Calculated properties

| compound | symmetry | theory | volume [Å³/atom] | expt. |
|---|---|---|---|---|
| Sc4Pt6Al7 | Im-3m | PBE | 17.1 | - |
| cubic Rb3Bi | - | r2SCAN+rVV10 | 44.0 | - |
| Ba2CaUO6 | P2_1/c, No. 14 | r2SCAN | 16.4 | - |
| Li2AgB2 | P-6m2, No. 187 | r2SCAN | 11.7 | - |
| Ca6FeN5 | P6_3/mcm, No. 193 | r2SCAN | 17.0 | - |
| Te | P6/mmm | PBE | 31.1 | Te (P3121): volume = 34.00 Å³/atom (diffraction) |
| Ca3InSb3 | Pnma, No. 62 | r2SCAN | 31.0 | - |
| Rb2OsTaO6 | Fm-3m | r2SCAN | 12.7 | - |
| CsRa2Br5 | I4/mcm, No. 140 | PBE | 42.4 | - |
| Ba2GdAlO5 | P2_1/m, No. 11 | r2SCAN | 16.3 | - |
| Ni7V2O11 | P-1, No. 2 | r2SCAN+U | 9.8 | - |
| Na2CoCl4 (sodium tetrachlorocobaltate(II)) | Fd-3m, No. 227 | r2SCAN+U | 23.5 | - |
| Ba6MnHg2Ge | P4/nmm, No. 129 | r2SCAN | 43.4 | - |
| UReB3 | P6_3/mmc, No. 194 | PBE | 11.4 | volume = 11.40 Å³/atom (diffraction) |
| Ra2GaSbO6 | Fm-3m, No. 225 | r2SCAN | 13.7 | - |
| RbCuCl3 (rubidium copper trichloride) | C2/c, No. 15 | r2SCAN | 25.9 | RbCuCl3 (Pbcn): volume = 25.63 Å³/atom (diffraction) |
| Li2LaPd2As2 | R-3m, No. 166 | r2SCAN | 18.1 | - |
| OsN2F3 | C2/c, No. 15 | r2SCAN | 14.1 | - |
| BaGaSiH | P3m1, No. 156 | r2SCAN | 20.8 | volume = 21.11 Å³/atom (diffraction) |
| MoCoSi | Cmcm, No. 63 | r2SCAN | 12.0 | - |
| KP2O5F | P1, No. 1 | r2SCAN | 17.5 | - |
| Na2MgSiO4 | Pc | PBE | 13.1 | volume = 12.65 Å³/atom (diffraction) |
| Na4Ni3ScO8 | C2/m, No. 12 | r2SCAN | 10.2 | - |
| TcBr3 | R-3 | r2SCAN+rVV10 | 26.5 | TcBr3 (Pmmn): volume = 26.39 Å³/atom (149 K, diffraction) |
| Sc2Ir | I4/mcm, No. 140 | r2SCAN | 20.1 | - |
| Al2SnO5 | C2/c, No. 15 | r2SCAN | 10.0 | - |
| ilmenite-type silver metaantimonate | - | r2SCANh | 13.7 | AgSbO3 (Fd-3m): volume = 13.44 Å³/atom (298 K, diffraction) |
| Zr2Pd2In | P4_2/mnm, No. 136 | PBE | 19.6 | - |
| Mg2MoN3 | Cmcm, No. 63 | r2SCAN | 11.7 | - |
| Ni2B6O11 | P3_121, No. 152 | r2SCAN+U | 7.7 | - |
| Co4Te3Se | Pmm2 | r2SCAN+rVV10 | 17.6 | - |
| SrZn2Sn2 | P4/nmm | r2SCAN | 24.4 | - |